PET-OMat-S (machine-learned potential) run on Ta₃Ti₂C₅ (#12) finished: lowest q = 0 optical phonon frequency ν_opt (minus sign if imaginary) = 136.5 1/cm
optB88-vdW run on ordered HfS₀.₅Se₀.₅Te (#156), ordered P3m1 structure with 10% unlike-atom pairs finished: DOS within ~0.4 eV of E_F = 0.210 states/eV per atom
DFT (PBE) run on NdGaO3 (Pm-3m) finished: cell length a = 3.878 Å, crystal density = 7.457 g/cc, average nearest-neighbor distance = 2.100 Å; vs expt.: NdGaO3 (perovskite, Pnma): density = 7.561 g/cm³ (from unit-cell volume)
r2SCAN meta-GGA run on Lu₂CrFeO₆ (#14) finished: total magnetic moment per atom = 0.20 μ_B/atom
DFT (PBEsol) run on NaBaTiBiO₆ (#216), at the lattice parameters of NaBaZrBiO₆ (remark: doubtful: the gap is so narrow that the bands may be crossed or inverted) finished: calculated lowest direct band-gap energy E_dir = 0.142 eV
B3LYP run on nickel tungstate (#13), AFM stacking of FM (001) layers finished: calculated lowest direct band-gap energy E_dir = 4.070 eV, maximum site-projected spin moment = 1.689 Bohr magnetons; vs expt.: NiWO4 (P2/c): smallest direct gap = 3.0 eV (nanostructure, UV-Vis-NIR absorbance), ordered moment = 2.25 μB (single crystal, for Ni, single-crystal neutron diffraction)
CHGNet 0.3.0 (machine-learned potential) run on ordered In₀.₂₅Ga₀.₅Al₀.₂₅P (#6), under biaxial strain of +0.5% in the (010) plane finished: strain energy = 0.296 meV per atom, average in-plane stress (σ_xx + σ_yy)/2 (tensile > 0) = 0.395 GPa
r2SCAN+rVV10 run on trigonal tellurium, external pressure of 3 GPa finished: V/N = 31.2 A^3/atom; vs expt.: Te (P3121) at ambient pressure: volume = 33.99 Å³/atom (diffraction)
DFT (PBEsol) run on α-gallium, uniaxial strain ε = +2.4% along [010] finished: DOS within ~0.2 eV of E_F = 0.203 states/eV per atom, tension-positive uniaxial stress = 2.700 GPa
DFT (PBE) run on PtTi₃GeSi₃ (#6), at the lattice parameters of PtNi₃GeSi₃ finished: density of states at the Fermi level = 0.791 states/eV per atom
PET-OMAD-S (machine-learned potential) run on NbSiC2 (R3m) finished: ΔH_f = 0.11 eV atom⁻¹
DFT (PBE) run on CuAl2-type CrSb2 (I4/mcm), spins alternating (110) planes finished: calculated energy gap = 0.00 eV; vs expt.: CrSb2 (marcasite/loellingite type, Pnnm): band gap = 0.14 eV (200 to 260 K, thermal gap, from slope Eg/2kT, resistivity vs temperature)
DFT (PBE) run on Cd₄HgZnTe₆ (#8), external pressure of 4 GPa finished: cell length a = 19.61 Å, length of lattice vector b = 4.491 Å, unit-cell parameter c = 9.007 Å, crystal density = 6.375 g/cc, average nearest-neighbor distance = 2.723 Å, average Te-site bond length (4 nearest neighbors) = 2.756 Å
r2SCAN meta-GGA run on stannite Cu2CdGeSe4 (I-42m), -1.2% biaxial strain in the (001) plane finished: perpendicular strain ε_⊥ along the (001) normal = 1.608 %
DFT (PBE) run on TiF (P42/mmc), at 10 GPa finished: DOS within ~0.2 eV of E_F = 0.992 states/eV per atom, mean Fermi speed = 2.649 10⁵ m/s
GFN1-xTB (tight binding) run on ordered WS₀.₅Se₁.₅ (#164) finished: V/N = 18.3 A^3/atom
GLLB-SC run on beta-quartz germanium dioxide (#180) finished: electron band mass = 0.42 m0
DFT (PBE) run on Y₈Fe₅B₁₂ (#44) finished: ΔH_f = -0.20 eV atom⁻¹
DFT-LDA run on InGa₂B₂P₅ (#119) finished: calculated energy gap = 0.36 eV
PET-OMAD-S (machine-learned potential) run on dinickel silicide (#62), uniaxial strain ε = +0.5% along [001] finished: V/N = 10.7 A^3/atom; vs expt.: unstrained Ni2Si (Pnma): volume = 10.92 Å³/atom (diffraction)
DFT (PBE) run on Fe₄Ni (#69) finished: total magnetic moment per atom = 1.97 μ_B/atom; vs expt.: Fe0.8Ni0.2 (alloy): saturation moment per atom = 2.22 μB
DFT (PBE) run on Al2AsSb (P3m1), +1.5% uniaxial strain along [1-100] finished: strain energy = 1.617 meV per atom, tension-positive uniaxial stress = 1.305 GPa
PBE+U run on hafnium germanate (#119) finished: V/N = 12.9 A^3/atom; vs expt.: HfGeO4 (I41/a): volume = 10.34 Å³/atom (diffraction)
r2SCAN+rVV10 run on Mn₂FeCo₉ (#123) finished: total magnetic moment per atom = 2.12 μ_B/atom